First-principles data

Task: estimate the HSE06 result for Ca$_{2}$VO$_{3}$ (space group P$\bar{3}$m1, no. 164) (remark: not the ground state).
Answer: net moment 0.50 μB/atom

Q: What does WC give for Ta$_{4}$V$_{2}$FeRu (space group P4/mmm, no. 123) (SL with (m, n) = (1, 1))?
A: The net moment is 0.04 μB/atom.

Q: What does TM give for MoWFe6 (space group Amm2) (1 + 1 superlattice)?
A: The net moment is 1.44 μB/atom.

Task: estimate the WC result for Zn$_{2}$VS$_{4}$ (space group I$\bar{4}$, no. 82).
Answer: net moment 0.14 μB/atom

Q: What does BEEF-vdW give for MnCo3Ga4 (space group P4/mmm)?
A: The net moment is 0.31 μB/atom.

Q: What does PBEsol give for Zr2Fe7 (space group C2/m)?
A: The net moment is 1.45 μB/atom.

Task: estimate the PBEsol result for NbCrB$_{3}$ (space group C2/m, no. 12) (SL with (m, n) = (2, 2)).
Answer: net moment 0.08 μB/atom

Task: estimate the SCAN+rVV10 result for HfPtCo$_{4}$ (space group F$\bar{4}$3m, no. 216).
Answer: net moment 1.11 μB/atom

Task: estimate the SOGGA11 result for HoOH (space group F$\bar{4}$3m, no. 216) (remark: doubtful: the cell isn't fully relaxed).
Answer: net moment 1.33 μB/atom

Q: What does r2SCAN give for CoNiSi$_{2}$ (space group P2$_{1}$/m, no. 11) (SL with (m, n) = (2, 2))?
A: The net moment is 0.12 μB/atom.

Q: What does HSE06 give for InCrFBrCl (space group Pmmm, no. 47) (SL with (m, n) = (1, 1))?
A: The net moment is 0.80 μB/atom.

Task: estimate the r2SCAN result for Hf$_{4}$MnFe$_{3}$ (space group P4/mmm, no. 123).
Answer: net moment 0.57 μB/atom

Task: estimate the PBEsol result for NpAlGa (space group P6/mmm) (2 + 2 superlattice).
Answer: net moment 1.17 μB/atom

Task: estimate the r2SCAN result for tetragonal Zn4RhCoMn2 (space group #123) (2/2 superlattice).
Answer: net moment 1.19 μB/atom

Task: estimate the MS-B86bl result for Zr2Fe (space group I4/mmm).
Answer: net moment 0.32 μB/atom

Q: What does optPBE-vdW give for W8CoNi (space group P4/n) (2 + 2 superlattice)?
A: The net moment is 0.16 μB/atom.

Task: estimate the PBEsol result for CoSi (space group Pmmn).
Answer: net moment 0.18 μB/atom

Task: estimate the r2SCAN result for Ti$_{2}$AgAu (space group P2/m, no. 10) (SL with (m, n) = (2, 2)).
Answer: net moment 0.62 μB/atom

Q: What does LDA+U give for a free-standing 2D crystal of NpO$_{2}$F$_{2}$ (parallel bilayer, O-on-O stacking)?
A: The net moment is 0.20 μB/atom.

Q: What does PBEsol give for TaWCo8Cu2 (space group P-4m2) (2 + 2 superlattice)?
A: The net moment is 0.05 μB/atom.

Task: estimate the r2SCAN result for post-perovskite CaIrO$_{3}$.
Answer: net moment 0.20 μB/atom
In the lab, it shows a saturation moment per atom of 0.008 μB (polycrystal, 5 K, SQUID magnetometry).

Q: What does r2SCAN give for NdReGe (space group P4/nmm, no. 129)?
A: The net moment is 1.10 μB/atom.

Q: What does PBEsol give for Ni$_{6}$CuAu (space group P2/c, no. 13) (SL with (m, n) = (2, 2)) (remark: doubtful: differences from other cells or methods may come from unequal k-meshes, smearings or other settings)?
A: The net moment is 0.39 μB/atom.

Task: estimate the PBEsol result for CeAuGe (space group P6$_{3}$mc, no. 186).
Answer: net moment 0.33 μB/atom